We ran DFT (PBEsol) on Al₃As₄Ga₂In₅Sb₆ in Pm, monoclinic and found that its average volume per atom is 29.2 Å³ per atom.
When Cu₂Th in P6/mmm, hexagonal is calculated with r2SCAN meta-GGA, the average volume per atom is 19.2 Å³ per atom. In experiments on Cu2Th (P6/mmm), the volume is 19.29 Å³/atom (diffraction).
We ran PET-OMat-S+D3(BJ) (machine-learned potential) on monoclinic HfO₂ in P2₁/c, monoclinic and found that its average volume per atom is 11.5 Å³ per atom. In experiments on HfO2 (P21/c), the volume is 11.53 Å³/atom (diffraction).
We ran PET-OMAD-S (machine-learned potential) on IrPt in P4/mmm, tetragonal and found that its average volume per atom is 14.5 Å³ per atom.
We ran DFT (PBE) on CoFeMnNi in P4mm, tetragonal and found that its average volume per atom is 11.9 Å³ per atom.
We ran MACE-MPA-0 (machine-learned potential) on GaLiS₂ in R3m, rhombohedral and found that its average volume per atom is 18.1 Å³ per atom. Experiment gives GaLiS2 (Pna21) a volume of 20.01 Å³/atom (diffraction).
When Ba₂BiO₆Ta in C2/m, monoclinic is calculated with MACE-MPA-0 (machine-learned potential), the average volume per atom is 16.3 Å³ per atom.
We ran DFT (PBE) on CdMg₄O₇Zn₂ in C2/m, monoclinic and found that its average volume per atom is 10.4 Å³ per atom.